CdZnSe2(11-20) surface (#160), 8.3 Å film / HSE06@PBE / ionization energy: 6.32 eV
karrooite (MgTi2O5) (Cmcm), (001) surface, 4.9 Å film / GGA-PBE / ionization energy: 5.95 eV
MgZnO2(11-20) surface (#166), 7.5 Å film / GGA-PBE / ionization energy: 4.27 eV
paraguanajuatite (bismuth selenide), nanosheet, 1 layer / LDA / ionization energy: 6.25 eV
Na2LiCo3O6 (C2/m), (100) surface, 6.3 Å film / GGA-PBE / ionization energy: 3.08 eV
Al3BP4 (Cm), (010) surface, 7.4 Å film / PBE+D3(BJ) / ionization energy: 5.46 eV
Ga2AlPSb2(11-20) surface (#156), 8.4 Å film / GGA-PBE / ionization energy: 4.72 eV
Ge4H, sheet, with F for the outermost H / MS2 / ionization energy: 7.13 eV
Ge4SSeTe2 (#11), nanosheet, 2 layers / HSE / ionization energy: 4.66 eV
CaSc2CO2 (I4/mmm), (100) surface, 3.9 Å film / GGA-PBEsol / ionization energy: 2.40 eV
HZO(010) surface (#65), 13.8 Å film / GGA-PBE / ionization energy: 7.36 eV
SrMg2N2(11-20) surface (#164), 7.3 Å film / GGA-PBE / ionization energy: 3.36 eV
Bi2Sb2STe5 (#6), nanosheet, 3 layers / PBE+D3(BJ) (remark: doubtful) / ionization energy: 5.21 eV
LiNbS3(11-20) surface (#148), 12.3 Å film / GGA-PBEsol / ionization energy: 6.26 eV
InSbSeTe2, sheet / r2SCAN+D4 / ionization energy: 5.57 eV
Ga4AlP5(11-20) surface (#160), 7.7 Å film / AM05 / ionization energy: 5.36 eV
WS2, neutral S vacancy in a sheet, under +1.2% of biaxial strain in its plane, 36-atom cell / r²SCAN / ionization energy: 5.81 eV
InAl2PAs2(100) surface (#119), 10.1 Å film / GGA-PBEsol / ionization energy: 5.15 eV
rutile HfO2 (P42/mnm), (001) surface, 6.4 Å film / HSE06@PBE / ionization energy: 7.69 eV
GeBi2Te4 (R-3m), sheet, 2 layers / LDA / ionization energy: 5.03 eV
GeSb2SeTe3 (#160), nanosheet, 1 layer / rev-vdW-DF2 (remark: doubtful) / ionization energy: 4.61 eV
InGaAlAs3(010) surface (#44), 4.1 Å film / LDA / ionization energy: 5.29 eV
tetragonal rutile vanadium dioxide(001) surface, 7.0 Å film / PBE+U (remark: doubtful) / ionization energy: 5.40 eV
cerussite (lead carbonate), (001) surface, 8.6 Å film / GGA-PBE / ionization energy: 5.91 eV
beta-Sn3N4 (P63/m), (0001) surface, 6.9 Å film / HSEsol / ionization energy: 6.65 eV; vs observed: Sn3N4 (Fd-3m): ionisation energy = 5.9 eV (film)
GST124 (#160), nanosheet, 1 layer / LDA (remark: doubtful) / ionization energy: 5.35 eV
Al2PAs(11-20) surface (#156), 15.7 Å film / GGA-PBEsol / ionization energy: 5.43 eV
Al2SeS, nanosheet / PBE+D3(BJ) (remark: doubtful) / ionization energy: 5.97 eV
NbSe2Br2, sheet / optB88-vdW / ionization energy: 5.45 eV
PbSiGe2 (R3m), (11-20) surface, 4.2 Å film / PBE+D3(BJ) / ionization energy: 4.60 eV
thallium bismuth selenide(11-20) surface (#166), 4.3 Å film / GGA-PBEsol / ionization energy: 4.97 eV
chalcopyrite-type copper indium telluride(110) surface, 6.5 Å film / GGA-PBEsol / ionization energy: 4.64 eV